[PET-MAD-S 1.6+D3(BJ) (machine-learned potential)] tetragonal Cd2ZnS3 (100) [I-4m2], 6.1 Å film: E_surf = 0.7 J m⁻²
[DFT-PBEsol] trigonal Pb2SSe [P3m1]: V/N = 27 Å³/atom
[PET-MAD-S 1.6 (machine-learned potential)] 1T-iridium ditelluride, neutral tellurium vacancy defect (VTe), 27-atom cell, Ir-rich (remark: doubtful: it includes the strain energy of another functional's geometry): energy of formation = 1.9 eV
[DFT-PBE] orthorhombic PbSe (lead(II) selenide) [Cmcm], two-dimensional structure, 1 layer: ionisation energy = 4.4 eV
[DFT-PBEsol] monoclinic HfZrGe2O8 [C2], indium-for-germanium substitution (InGe) (site 1 of 2), 1 in 4 (remark: doubtful: it relaxed to a cell whose proportions differ from the given one's by over 8%): computed maximum bandgap in the neighbourhood of the Fermi energy = 4.006 eV, computed ε(lowest unoccupied) − ε(highest occupied) = 0.000 eV
[DFT (LDA)] trigonal GaAl2Sb3 (11-20) [P3m1], 4.4 Å film: ionisation energy = 5.1 eV
[HSEsol] Se [P3121]: computed electronic band gap = 1.0 eV; vs experimental value: band gap 1.8 eV (298 K)
[PBEsol0] rhombohedral La3LuO6 [R-3]: computed electronic band gap = 6.0 eV
[DFT-PBE] rock-salt SnSb [Fm-3m], (110) surface, 17.2 Å film: D(E) averaged from about 0.2 eV below to about 0.2 eV above EF = 0.518 states/eV per atom
[HSE06@PBE] reidite (zirconium orthosilicate): computed maximum bandgap in the neighbourhood of the Fermi energy = 6.340 eV, computed ε(lowest unoccupied) − ε(highest occupied) = 6.340 eV; vs experimental value: ZrSiO4 (I41/amd): band gap 7.1 eV (estimate from synchrotron-excited luminescence spectra)
[DFT-PBEsol] tetragonal GeSi3 [P-4m2], neutral oxygen interstitial (O(i)), 32-atom cell, Ge-rich (remark: doubtful): energy of formation = -2.5 eV
[PBE+D3(BJ)] orthorhombic HfZrN2Br2 [Pmm2]: orientationally averaged electronic relative permittivity εr,∞ = 5.619, n∞ (orientational average) = 2.370
[PBE+D3(BJ)] 1T'-molybdenum ditelluride, two-dimensional structure, 2 layers (remark: doubtful): D(E) averaged from about 0.2 eV below to about 0.2 eV above EF = 0.294 states/eV per atom
[PBEsol+D3] rhombohedral BiSbSe2Te [R-3m], two-dimensional structure, 2 layers: computed electronic band gap = 0.7 eV; vs experimental value: bulk BiSbSe2Te (tetradymite solid solution, R-3m): band gap 0.3 eV (77 K, scanning tunneling spectroscopy)
[DFT-PBE] fluorite-type cobalt disilicide (110), 11.3 Å film: D(E) averaged from about 0.2 eV below to about 0.2 eV above EF = 0.470 states/eV per atom
[PET-OMat-S (machine-learned potential)] orthorhombic Cd5ZnP2BiAs [Amm2]: E_f = 0.0 eV per atom
[DFT-PBE] ZrSn2S6, antimony-for-tin substitution (SbSn) in a sheet, 1 in 6: substitutional energy = 0.7 eV
[DFT-PBE] pyrite-type silicon diphosphide (001) [Pa-3], 5.7 Å film: D(E) averaged from about 0.2 eV below to about 0.2 eV above EF = 0.072 states/eV per atom
[DFT-PBEsol] CdBiO2Cl, neutral bismuth vacancy defect (VBi) in a sheet, 20-atom cell (remark: doubtful): conduction band minimum below the vacuum level = 6.3 eV
[DFT-PBE] rhombohedral Cd2Hg2ZnTe5 (11-20) [R3m], 9.3 Å film: ⟨dNN⟩ = 2.764 Å, slab thickness between the outermost nuclei = 7.674 Å, separation of the closest pair of atoms = 2.635 Å
[DFT-PBE] CuAu-ordered InGaP2: a-axis length = 4.039 Å, lattice parameter c = 5.759 Å
[DFT-PBEsol] monoclinic HfTi2Nb3C6 [C2/m]: D(E) averaged from about 0.4 eV below to about 0.4 eV above EF = 0.305 states/eV per atom
[PBEsol+D3] tetragonal CuSnO2 [P4mm] (remark: doubtful: it includes the strain energy of another functional's geometry): E_f = -0.8 eV per atom
[DFT-PBE] Ta3SbO10 [Pm], N substituting for O (site 1 of 10), 5% N: net spin magnetization integrated over the cell = 1 Bohr magnetons